Compound	Space group	System	Theory	Remark	Result	expt.
Li2TlAsO4	I-42m, no. 121	-	DFT-r2SCAN	-	average volume per atom 13 Å³ per atom	-
Mg3Hf3NiPd5 intermetallic	Cmm2, no. 35	at 16 GPa	HSE12s	-	density of states within about 0.4 eV of the Fermi energy 0.458 states/eV per atom	-
tantalum aluminum germanide (Ta4AlGe)	I422, no. 97	-	vdW-DF2	without LO-TO splitting	top zone-centre optical mode 384 cm-1	-
gold vanadium sulfide (AuVS2)	R-3m, no. 166	-	LDA+SOC	-	density of states within about 0.2 eV of the Fermi energy 0.463 states/eV per atom	-
SnPbHgO2Cl2	Cm, no. 8	-	DD-r2SCANH	-	calculated band gap 3.6 eV	-
rhodium zinc antimonide (Rh3Zn2Sb)	P-3m1, no. 164	-	DFT-PBEsol	-	bulk modulus B_0 193 GPa	-
Bi2OS2	P4/nmm, no. 129	-3% biaxial strain in the (110) plane	HSE06+D3	-	calculated lowest direct band-gap energy E_dir 1.062 eV; energy relative to the unstrained structure 22.86 meV/atom; average in-plane stress (tensile positive) -5.948 GPa	Bi2OS2 (P4/nmm): optical gap = 0.99 eV (from a Tauc plot that assumes a direct transition, at an unstated temperature, by diffuse reflectance, on a powder)
PoAlGaSe4	I-4	-	r2SCAN+D4	-	frequency of the lowest Γ-point optical mode (negative values denote imaginary frequencies) 81.41 cm-1; average high-frequency dielectric constant 7.944; long-wavelength refractive index n_∞ averaged over polarisation directions 2.818; birefringence (n_e − n_o) -0.464	-
AgMg3Zn2 intermetallic	Amm2, no. 38	-	DFT-r2SCAN	-	average volume per atom 18 Å³ per atom	-
Ag2CdGeS3Se	Cm, no. 8	-	DFT-HSE06	-	calculated band gap 1.4 eV	-
CsScS2	P63/mmc	-	PET-OMAD-S+D3(BJ) (machine-learned potential)	-	average volume per atom 24 Å³ per atom	-
lanthanum yttrium sulfide (LaYS2)	P4/mmm, no. 123	-	MACE-MPA-0 (machine-learned potential)	-	bulk modulus B_0 85 GPa	-
Bi2SO6	Ccce, no. 68	-	DFT-HSE06	-	calculated lowest direct band-gap energy E_dir 3.743 eV	-
ZrAgZn intermetallic	P-6m2, no. 187	-	LAK	-	ΔH_f -0.1 eV atom⁻¹	-
rubidium gallium fluoride (Rb2GaF5)	P4/mmm, no. 123	-	HISS	-	calculated lowest direct band-gap energy E_dir 9.101 eV; Voigt–Reuss–Hill shear modulus 13.92 GPa; Hill-averaged Young's modulus 35.31 GPa; C11 42.46 GPa; C12 5.12 GPa; C13 14.64 GPa	-
potassium yttrium indium chloride (KYIn2Cl6)	R3, no. 146	-	DFT-HSE06	-	ΔH_f -1.8 eV atom⁻¹	-